DFT results

| Crystal | Space group | Case | Theory | Remark | Result | measured |
|---|---|---|---|---|---|---|
| Ni1 Zn8 | I4/mmm | - | SOGGA | - | atomic volume 13.1 A^3/atom | - |
| Cu1 K1 S1 | Cmcm | - | SevenNet-l3i5 (machine-learned potential) | - | lowest ω_opt(Γ) (< 0 if imaginary) 59.36 cm-1 | - |
| Cu2 Hf1 Ir1 | P4/mmm | - | rSCAN | - | formation energy per atom -0.34 eV/atom | - |
| ordered RaSr₀.₅Ca₀.₅Br₄ | C2/m | - | r²SCAN | - | lattice parameter a 17.58 angstrom; lattice parameter b 5.422 angstrom; c-axis lattice parameter 9.345 angstrom; theoretical density 4.616 g/cm^3; average nearest-neighbor distance ⟨dNN⟩ 3.168 angstrom; conventional unit cell angle β 100.0 ° | - |
| Au5 Ba1 Zn1 | I4̄m2 | - | PET-OMat-S (machine-learned potential) | without LO-TO splitting | highest-frequency Γ mode without LO–TO splitting 147 cm-1 | - |
| ordered Ba₀.₂Sr₀.₄Ca₀.₄O | C2/m | - | SCAN+rVV10 | - | theoretical band gap 3.39 eV | - |
| Al1 Au2 | I4/mcm | - | SevenNet-0 (machine-learned potential) | - | formation energy per atom -0.32 eV/atom | Al1 Au2 (γ): formation enthalpy -104.7 kJ/mol |
| Sc4TiVNi6 | C2/m | at 15 GPa | vdW-DF-C09 | - | near-Fermi-level density of states (DOS, window half-width ≈ 0.4 eV) 0.872 states/eV per atom | - |
| Ni1 Pd1 Ti4 | P4/mmm | - | r²SCAN | - | theoretical density 6.495 g/cm^3; average nearest-neighbor distance ⟨dNN⟩ 2.673 angstrom; lattice parameter a 3.037 angstrom; c-axis lattice parameter 9.884 angstrom; mean distance between the nickel site and the 8 closest atoms 2.614 angstrom | - |
| La2Ru3Mn | R-3m | - | r²SCAN | without LO-TO splitting | highest-frequency Γ mode without LO–TO splitting 216 cm-1 | - |
| Be2 Ca1 N2 | I4/mcm | - | r²SCAN | - | C33 134.1 GPa; C44 46.53 GPa; Poisson's ratio νH in the Hill approximation 0.251; longitudinal wave speed cL in a polycrystal 8.915 km/s; polycrystalline transverse sound velocity 5.138 km/s; elastic Debye temperature θD 775.1 K | - |
| 2H-BaNiO₃ | P6₃/mmc | (101̄0) plane strained biaxially by +1.5% | vdW-DF-C09 | - | atomic volume 13.2 A^3/atom | unstrained BaNiO3 (P63/mmc): volume 13.20 Å³/atom (diffraction) |
| ordered Ba₀.₅Sr₀.₅Au₂ | C2/m | - | AM05 | - | theoretical band gap 0.00 eV | - |
| Si7C | Amm2 | - | GFN1-xTB (tight binding) | - | atomic volume 19.1 A^3/atom | - |
| Al5 Ni1 | C2/m | - | r²SCAN | - | elastic Debye temperature θD 510.2 K | - |
| ordered Mg₀.₂₅Zn₀.₇₅S | P4̄3m | in the unit cell of Zn₃CdS₄ | HSE06 | - | theoretical band gap 3.44 eV | Mg0.25Zn0.75S (alloy, P63mc): band gap 3.95 eV (film, 300 K, optical transmission) |